Calculated properties

r2SCAN meta-GGA predicts that the (40-1) surface of monoclinic Nb5Mo intermetallic (#12) has a work function Φ of 4.28 eV. a calculation of effective masses (r²SCAN on HSE06's structure, without spin-orbit coupling) predicts that orthorhombic lead gallium oxide PbGa2O5 (#63) has a conduction-band density of states effective mass of 0.23 m_0, a density of states effective mass of holes mdh of 5.62 m_0, an average hole effective mass of 1.56 m_0, a minimum energy separation to the next conduction band for states near the CBM of 1.73 eV, a lightest principal electron mass of 0.19 m_0 and a m*e along the heaviest axis of 0.27 m_0. band alignment (HSE06, as a correction to r²SCAN+U) predicts that the (0001) surface of NiO2 (R-3m) (against: GaAs) has a conduction-band discontinuity ΔEC with respect to GaAs (HSE06 hybrid functional) of -2.92 eV, a HSE06 hole injection barrier from GaAs of 4.28 eV and a lower of the electron and hole barriers from GaAs (HSE06, most stable facet) of -2.92 eV. GW (G0W0@HSE06) predicts that Ag2InGaS4 (I-4) (start: HSE06) has a calculated band-gap energy of 2.20 eV. GGA-PBEsol predicts that Sr2HoBiO6 (P21/c) (remark: 4f moments left out) has a net magnetization of 0.00 μB per atom. HSE06 hybrid DFT predicts that monoclinic bismuth oxide BiO2 (#15) has a calculated band-gap energy of 2.05 eV. In the lab, it shows an optical gap of 2.0 eV (at an unstated temperature). HSE06 hybrid DFT gives LaSbOSe2 (P4/nmm) a calculated band-gap energy of 0.17 eV. Measurements on it find a band gap of 1.0 eV (powder, diffuse reflectance). r2SCAN meta-GGA gives the (111) surface of TaFePt2 (I4/mmm) a work function Φ of 4.66 eV. r²SCAN+rVV10 gives Ta5Mo (P4/mmm) a volume of 17.4 Å^3/atom. r²SCAN+rVV10 gives hexagonal nickel niobium selenide NiNb4Se8 (#194) a volume of 20.0 Å^3/atom. r2SCAN meta-GGA gives orthorhombic scandium hafnium nitride ScHf2N3 (#71) a volume of 11.5 Å^3/atom. the study of a defect (r²SCAN+rVV10, along one configuration coordinate) gives the As_Se defect in orthorhombic C2N2Se (#64) a Huang–Rhys parameter S of the defect center of 4.0 and a room-temperature spectral width of the acceptor emission of 0.344 eV. r²SCANh gives tetragonal Cu16Ge7S32SnZn8 (#111) a calculated band-gap energy of 1.46 eV. RPBE predicts that the (211) surface of Ti3Ge2 (P4/mbm) has a RPBE ΔE_ads(*H) of -1.12 eV, a RPBE ΔE_ads(*Cl) of -2.39 eV and a RPBE adsorption energy of H relative to that of Cl of 1.28 eV. the study of a defect (r²SCAN+rVV10, against HSE06's band edges) gives the Sc_Si defect in monoclinic Ag2CdSSe3Si (#8) a defect formation energy E_f (EF at midgap, most favorable chemical potentials) of 1.16 eV and a defect formation energy at mid-gap on the lowest-energy site under the most favorable growth conditions of 1.16 eV. r2SCAN meta-GGA gives a dilute In solute in Cr3Si4 (I4/mmm) a solution energy of In of 2.61 eV, a solution energy of In referenced to its chemical potential at saturation of 2.61 eV and a ΔV_rel(In) of 9.7 Å³. r2SCAN meta-GGA gives Pd2As (Cmc21) a bulk modulus B0 of 126 GPa. r2SCAN meta-GGA predicts that tetragonal Zr4CuAl intermetallic (#123) has an E_f of -0.20 eV atom⁻¹. HSEsol gives tetragonal magnesium cadmium tin telluride Mg11Cd4SnTe16 (#121) an E_f of -0.82 eV atom⁻¹. r²SCAN+U+rVV10 predicts that trigonal Ge2I6Mn (#162) has an interlayer sliding barrier of 1.16 meV/Å^2. the study of adsorption in HSE06+D4 (starting from r²SCAN+rVV10's structures) predicts that the (110) surface of tetragonal CdGeTe4Tl2 (#121) has a CO adsorption energy (HSE06+D4) of -0.25 eV. r2SCAN meta-GGA gives the (211) surface of cubic copper ruthenium oxide Cu3Ru4O12 (#204) a surface energy per unit area of 1.51 J m-2. learned potential, on a structure that it relaxed and DFT didn't predicts that the (100) surface of orthorhombic strontium nickel antimonide SrNi10Sb6 (#62) (slab: large) has a ΔE_H* (MLFF energy and relaxation, not DFT-relaxed) of -0.362 eV. r2SCAN meta-GGA gives orthorhombic strontium lead chloride SrPb2Cl6 (#58) a net magnetization of 0.00 μB per atom.